DFT results

Q: What does SevenNet-l3i5 (machine-learned potential) give for tetragonal Ti2RuNiSb2 (I-42d)?
A: The energy of formation is -0.62 eV/atom.

Task: estimate the DFT-HSE06 result for Sn substituting for Si in HfSi2O6 (C2/c) (12.5% Sn).
Answer: calculated widest gap near the Fermi level 6.260 eV and calculated gap between filled and empty levels 6.260 eV

Q: What does HISS give for tetragonal Ba2LaRuS2O4 (I4/mmm) (remark: not the ground state)?
A: The net moment is 0.30 μB/atom.

Task: estimate the DFT-r2SCAN result for tetragonal Mo6PtAl (P-4m2).
Answer: density of states within about 0.4 eV of the Fermi level 0.726 states/eV per atom

Task: estimate the DFT (LDA) result for trigonal PdNiSn2 (P-3m1).
Answer: density of states within about 0.2 eV of the Fermi level 0.512 states/eV per atom and mean Fermi velocity 7.227 10⁵ m/s

Task: estimate the DFT-HSE06 result for a monoclinic Sr2VN3(001) slab (C2/c) (t_film = 12.2 Å).
Answer: electron affinity 1.62 eV

Task: estimate the DFT-PBEsol result for Bi_{Zr} in a sheet of ZrNbSe4 (1 out of 6).
Answer: substitution energy 3.95 eV

Q: What does r2SCAN+D3(BJ)-ATM give for Au_{Zn} (site 2 of 3) in trigonal Cd3Zn3Se5Te (P3m1) (1 out of 12) (remark: doubtful: the moment doesn't fit the electron count, so bands are partly filled on this k-mesh)?
A: The net spin moment of the cell is 0.541 μB and the largest spin moment on one atom is 0.093 μB.

Task: estimate the DFT-r2SCAN result for neutral V_{Ge} (site 2 of 6) in trigonal PbSi5Ge6 (P3m1) (36-atom host supercell) (remark: doubtful: the cell's symmetry or starting geometry may have kept it from a lower structure).
Answer: mean outward shift of the defect site's first shell of neighbours -0.351 Å and largest shift of a host atom 0.425 Å

Q: What does r2SCAN+SOC give for hexagonal Ti4InSiC2 (P-6m2)?
A: The density of states within about 0.4 eV of the Fermi level is 0.376 states/eV per atom.

Q: What does r2SCAN+rVV10 give for Sn_{Bi} in rhombohedral BiAlF6 (R-3) (1 out of 4)?
A: The calculated widest gap near the Fermi level is 2.879 eV and the calculated gap between filled and empty levels is 0.704 eV.

Task: estimate the r2SCAN+D3(BJ)-ATM result for a monoclinic SrVO3(010) slab (P21/m) (t_film = 7.9 Å).
Answer: electron affinity 2.31 eV

Q: What does r2SCAN+SOC give for neutral H_{i} in rhombohedral ordered AlAs0.5Sb0.5 (R-3m) (28-site supercell, all Δμ = 0 relative to the elemental phases) (remark: doubtful: it includes the strain energy of another functional's geometry)?
A: The defect formation energy is 0.86 eV.

Q: What does BEEF-vdW give for Cu_{Pd} (site 3 of 3) in trigonal Fe3Co4Pd3 (P3m1) (with 11.1% copper) (remark: doubtful: differences from other cells or methods may come from unequal k-meshes, smearings or other settings)?
A: The net spin moment of the cell is 47.04 μB.

Task: estimate the PET-MAD-S 1.6 (machine-learned potential) result for tetragonal ZrTiPdIn (P4mm) (remark: without LO-TO splitting).
Answer: top optical phonon 206 cm-1

Task: estimate the DFT-PBEsol result for a (001)-oriented film of Cr2TeO6 (film thickness ~9 Å).
Answer: lattice constant a 4.547 Å, mean distance to the nearest neighbour 1.808 Å and height between the outermost atoms 8.859 Å

Task: estimate the DFT-PBEsol result for Ca4GeSe5 (I4).
Answer: energy of formation -1.66 eV/atom

Q: What does DFT-HSE06 give for neutral Y_{Ga} in tetragonal LaYGa2 (P4/mmm) (32-site supercell, all Δμ = 0 relative to the elemental phases) (remark: doubtful: it includes the strain energy of another functional's geometry)?
A: The defect formation energy is 1.94 eV.

Q: What does DFT-r2SCAN give for a cubic Ba2CaRuO6(110) slab (Fm-3m) (t_film = 8.8 Å) (remark: not the ground state)?
A: The work function is 4.42 eV.

Task: estimate the PBEsol+DMFT result for orthorhombic CoAsS (cobalt arsenic sulfide) (Pca21).
Answer: largest lasting moment of a d shell in the paramagnet 0.000 μB and largest instantaneous moment of a d shell 1.326 μB

Q: What does DFT-r2SCAN give for a rhombohedral Au2AgSn4(10-11) slab (R-3m) (t_film = 11.6 Å)?
A: The surface energy is 0.50 J/m2.

Task: estimate the rev-vdW-DF2 result for a monoclinic Ba4PoI4(001) slab (C2/m) (t_film = 10.4 Å).
Answer: density of states within about 0.2 eV of the Fermi level 0.513 states/eV per atom

Q: What does AM05 give for orthorhombic Ti2ZnGe3 (Amm2)?
A: The calculated band gap is 0.00 eV.

Experimentally, undoped YTaO4 (C2/c) has a band gap of 5.0 eV (transmittance).
Task: estimate the r2SCAN+D3(BJ)-ATM result for Mo_{Ta} in fergusonite yttrium tantalate (C2/c) (with 25% molybdenum).
Answer: calculated widest gap near the Fermi level 2.389 eV and calculated gap between filled and empty levels 0.686 eV